First-principles data

Task: estimate the PET-OMat-S (machine-learned potential) result for TaTiSi4 (Amm2).
Answer: E_form -0.44 eV per atom

Q: What does DFT-r2SCAN give for Ca2PbO4 (Pbam)?
A: The atomic volume is 13.9 Å³ per atom.
Experimentally, Ca2PbO4 (Pbam) has a volume of 13.73 Å³/atom (diffraction).